Calculated properties

Crystal	Symmetry	System	Method	Remark	Result	measured
orthorhombic LiIrO3	Cmcm, orthorhombic	no spin	r2SCAN meta-GGA	-	volume 10 Å³ per atom	-
monoclinic RbTaSBr4 (100) surface	C2, monoclinic	-	HSE06, as a correction to r²SCAN+rVV10	-	ionisation energy by HSE06 7.39 eV; electron affinity by HSE06 4.52 eV	-
trigonal HfMn3	P3m1, trigonal	pair: Hf Mn	a learned potential	-	cost of the cheapest exchange of two atoms by a learned potential, in cells that it relaxed and DFT didn't -0.10 eV; height of the lowest other order in the smallest cells, or in any if it lies clearly below the crystal, by a learned potential, in cells that it relaxed and DFT didn't 156 meV per atom	-
MnP-type NiGe (011) surface	-	-	RPBE	on (011), next to Ni	barrier to splitting gaseous H2 in RPBE 0.57 eV; transition-state energy for splitting H2 in RPBE 0.57 eV; energy of H2's fragments side by side in RPBE 0.16 eV	-
PbMgO3	R-3	-	r2SCAN meta-GGA	-	formation energy -1.8 eV per atom	-
Sr2AuP	P21/m	-	HSE06 hybrid DFT	-	computed least direct gap 1.27 eV; computed band gap with spin-orbit coupling 1.21 eV	-
Nb2InC MAX phase	-	-	r2SCAN meta-GGA	-	bulk modulus 170 GPa	-
TlYP2Se6	P21	-	r2SCAN meta-GGA	-	shear modulus 13 GPa; Young's modulus 33 GPa	-
monoclinic Ca11Al14O32 (110) surface	C2, monoclinic	-	r2SCAN meta-GGA	-	surface energy 1.3 J/m²	-
cubic Sb2O3	Fd-3m, cubic	-	HSE06 hybrid DFT	-	computed band gap 4.3 eV	band gap 4.2 eV (senarmontite)
monoclinic Bi11AsF36 (10-1) surface	C2, monoclinic	-	r2SCAN meta-GGA	perhaps lowered by a distortion	surface energy 0.4 J/m²	-
orthorhombic Ca2CuAg	Amm2, orthorhombic	-	DFT (PBEsol)	-	shear modulus 19 GPa; Young's modulus 49 GPa	-
Tl3InS2	P31m	-	r²SCAN+rVV10	-	shear modulus 11 GPa; Young's modulus 29 GPa	-
trigonal LaAuI	P-3m1, trigonal	-	r²SCAN+rVV10	-	density 7.45 g/cm³; energy above competing phases 53 meV/atom; cohesive energy 4.38 eV/atom; states at Fermi level 0.25 per eV per atom	-
hexagonal InTa7O19	P-6c2, hexagonal	-	DD-r²SCANH with spin-orbit coupling	-	computed band gap 4.2 eV	-
ZrTi2	P6/mmm	(10-11) surface	r²SCAN+rVV10	-	surface energy 2.2 J/m²	-
merwinite (Ca3MgSi2O8)	-	(11-1) surface	r2SCAN meta-GGA	-	surface energy 1.2 J/m²	-
tetragonal CdZnGeS4	I-4, tetragonal	-	HSE06 hybrid DFT	-	computed band gap 3.0 eV	-
tetragonal CaMg6Ga2 (112) surface	P4/mmm, tetragonal	-	RPBE	on (112), next to Ca, Ga and Mg	barrier to splitting gaseous H2 in RPBE 0.60 eV; transition-state energy for splitting H2 in RPBE 0.60 eV; energy of H2's fragments side by side in RPBE -0.06 eV	-
monoclinic Bi3SbTe6	P21/m, monoclinic	-	r2SCAN meta-GGA	-	magnetic moment 0.0 μB per atom	-
orthorhombic Ce2Nd2O7	Cmcm, orthorhombic	-	r2SCAN meta-GGA	4f levels left out	computed band gap 1.7 eV	-
MnCr2O4	Fd-3m	-	r²SCAN+U	-	energy of a vacancy of O in a face 5.33 eV	-
famatinite-type Cu3AsSe4	-	-	r²SCAN+rVV10	-	magnetic moment 0.0 μB per atom	-
orthorhombic ordered Sn0.5Ge0.5O2	Cmmm, orthorhombic	-	G0W0@r²SCAN, before the exciton	-	computed band gap by G0W0, before the exciton 3.50 eV	-
ZrOsGe	P-62m	(11-22) surface	r2SCAN meta-GGA	-	surface energy 2.2 J/m²	-
hexagonal SrNi2Ge	P63/mmc, hexagonal	ion: Ni, by: vacancy, directions: 1	r²SCAN (on a learned potential's structures, which DFT didn't relax again where its forces were small, with any size correction from that potential's own relaxations)	-	migration barrier for Ni by vacancies along the easiest path 0.79 eV	-
FeCoB	Fmmm	(113) surface	r2SCAN meta-GGA	-	work function 4.7 eV	-
tetragonal AgZn2AlTe4	I-42m, tetragonal	-	the study of doping limits (r²SCAN+rVV10, against HSE06's band edges)	-	p-type doping limit above the valence-band top 0.27 eV; n-type doping limit below the conduction-band bottom 0.97 eV; lower doping limit 0.27 eV	-
monoclinic Ti5TaC5	Cm, monoclinic	-	r2SCAN meta-GGA	-	volume 11 Å³ per atom	-
tetragonal MgGa2SiN4	I-42m, tetragonal	-	a hybrid's calculation of manganese's light (HSE06 ΔSCF on r²SCAN+U's structure, scaled to measurement)	-	energy of Mn²⁺'s emission 1.88 eV	-
monoclinic HfNbC2 (31-1) surface	C2/m, monoclinic	-	RPBE	on (31−1), C next to C, Hf and Nb, O to Nb	barrier to splitting gaseous CO in RPBE 1.49 eV; barrier to splitting adsorbed CO in RPBE 1.98 eV; transition-state energy for splitting CO in RPBE 1.487 eV	-
TlInS2-III	P63/mmc	-	r2SCAN meta-GGA	-	binding energy of a hydrogen-like donor 4.6 meV; orbital radius of a hydrogen-like donor 47.1 Å; static permittivity that screens a point charge 33.6	-